{"formula": "PbO", "sg": "I4/mmm", "xc": "hybrid DFT (HSE06)", "volume [A^3/atom]": 29.2, "experiment": "PbO (P4/nmm): volume 19.67 Å³/atom (182 K, diffraction)"}
{"formula": "hexagonal KTlTe2", "sg": "No. 187", "xc": "r²SCAN+rVV10", "frequency of the lowest-lying optic mode at the zone centre [1/cm]": 32, "ω_max(Γ) with LO–TO splitting [1/cm]": 177}
{"formula": "tetragonal SrIrGe3", "sg": "No. 107", "xc": "DFT (PBEsol)", "volumetric mass density [g/cm3]": 8.30, "density of states at the Fermi energy [per eV per atom]": 0.33}
{"formula": "hexagonal SbTeCl9", "sg": "No. 173", "xc": "hybrid DFT (HSE06)", "calculated smallest valence-to-conduction band separation at the same k-point [eV]": 3.22}
{"formula": "hexagonal CaBC", "sg": "No. 187", "xc": "DFT (PBEsol)", "volume [A^3/atom]": 10.1}
{"formula": "ThAsPo3", "sg": "P4/nmm", "xc": "r²SCAN+rVV10", "width of the photon-energy interval showing hyperbolic behaviour [eV]": 0.99, "CIELAB chroma C*_ab": 2, "perceptual lightness L*": 78, "CIE a*": 1, "b* value": 1, "smallest principal plasma frequency ħω_p [eV]": 0.73}
{"formula": "tetragonal K2BeSiO4", "sg": "No. 82", "xc": "DFT (r2SCAN)", "net magnetization [μB per atom]": 0.00}
{"formula": "hexagonal SrAgP", "sg": "No. 194", "xc": "DFT (r2SCAN)", "remark": "without LO-TO splitting", "ω_max(Γ) [1/cm]": 241}
{"formula": "orthorhombic Cs2Zn3GaSb4", "sg": "No. 21", "xc": "r²SCAN+rVV10", "formation energy [eV atom⁻¹]": -0.36}
{"formula": "tetragonal SnWO4 (tin tungstate)", "sg": "No. 88", "xc": "DFT (r2SCAN)", "volumetric mass density [g/cm3]": 7.05, "cohesive energy [eV atom⁻¹]": 5.71}
{"formula": "monoclinic BaGeP2S6", "sg": "No. 7", "xc": "r²SCAN+rVV10", "volume [A^3/atom]": 24.5}
{"formula": "orthorhombic SiHCl", "sg": "No. 62", "xc": "the Bethe-Salpeter equation (on r²SCAN's bands)", "BSE binding energy of the lowest singlet exciton [eV]": 1.007, "energy offset ΔE of the lowest optically bright exciton from the lowest singlet state [meV]": 0.000, "total oscillator strength f_tot of the first bright exciton [per nm³]": 2.61, "lowest bright exciton oscillator strength for optimally polarised light [per nm³]": 7.8, "singlet–triplet energy gap ΔE_ST [meV]": 259.4}
{"formula": "cubic Cu3P (copper(I) phosphide)", "sg": "No. 221", "xc": "DFT (r2SCAN)", "electronic part of the relative permittivity (ε_el)": 8.90, "frequency of the lowest-lying optic mode at the zone centre [1/cm]": -108, "ω_max(Γ) with LO–TO splitting [1/cm]": 440}
{"formula": "tetragonal SrRu2Sn2", "sg": "No. 139", "case": "wavelength: 633, thickness: 10", "xc": "DFT (PBEsol)", "smallest principal plasma frequency ħω_p [eV]": 2.15, "ratio of the second-largest to the largest principal plasma energy": 1, "reflectivity R(λ = 633 nm) [%]": 46, "plasmonic figure of merit −ε′/ε″ at 633 nm": 0.00, "perceptual lightness L*": 74, "CIE a*": -1}
{"formula": "orthorhombic CaHTeI", "sg": "No. 31", "xc": "r²SCAN+rVV10", "volumetric mass density [g/cm3]": 3.85, "formation energy with respect to competing phases [meV/atom]": 108, "cohesive energy [eV atom⁻¹]": 3.19}
{"formula": "orthorhombic La3InS6", "sg": "No. 34", "xc": "DFT (r2SCAN)", "lowest eigenvalue of the piezoelectric strain tensor d_3jk (field along polar axis 3) [pC/N]": -3.2, "k²_max (thickness-shear mode) [%]": 0.9, "maximum effective transverse piezoelectric coefficient e31,f [C/m²]": 0.22, "maximum piezoelectric energy-harvesting FOM (e31,f)²/(ε_0ε_r) [GPa]": 0.3}